At the TM level, Rh (Fm-3m) (+2.4% uniaxial strain along [111]) shows a cell volume per atom of 13.9 Å³ per atom. When unstrained Rh (Fm-3m) is measured, the volume is 13.75 Å³/atom (diffraction).
At the GGA-PBEsol level, monoclinic Ti-Mo-Pd compound TiMoPd₄ (C2/m) shows a cell volume per atom of 14.6 Å³ per atom.
According to GGA-PBEsol, hexagonal Bi₂Si₃O₉ (P6₃/m) ((101̄0) biaxial strain, ε = -1.5%) has a cell volume per atom of 13.4 Å³ per atom.
According to HSE06+D3(BJ), triclinic C₁₀H₁₄O₄Pt (P1̄) has a cell volume per atom of 9.3 Å³ per atom. In experiments on it, the volume is 9.54 Å³/atom (200 K, diffraction).
According to PET-OMAD-S (machine-learned potential), orthorhombic Mg₅SnSe₄Te₂ (Pmm2) has a cell volume per atom of 23.6 Å³ per atom.
According to PET-OMAD-S (machine-learned potential), monoclinic niobium selenide Nb₂Se₃ (P2₁/m) has a cell volume per atom of 19.7 Å³ per atom. Experiment gives Nb2Se3 (P21/m) a volume of 20.02 Å³/atom (diffraction).
According to PET-OMAD-S (machine-learned potential), lakargiite (CaZrO₃) has a cell volume per atom of 12.7 Å³ per atom. When it is measured, the volume is 12.87 Å³/atom (diffraction).
According to SevenNet-l3i5 (machine-learned potential), tetragonal Au-Ni-Sn compound Au₂NiSn (P4/mmm) has a cell volume per atom of 17.5 Å³ per atom.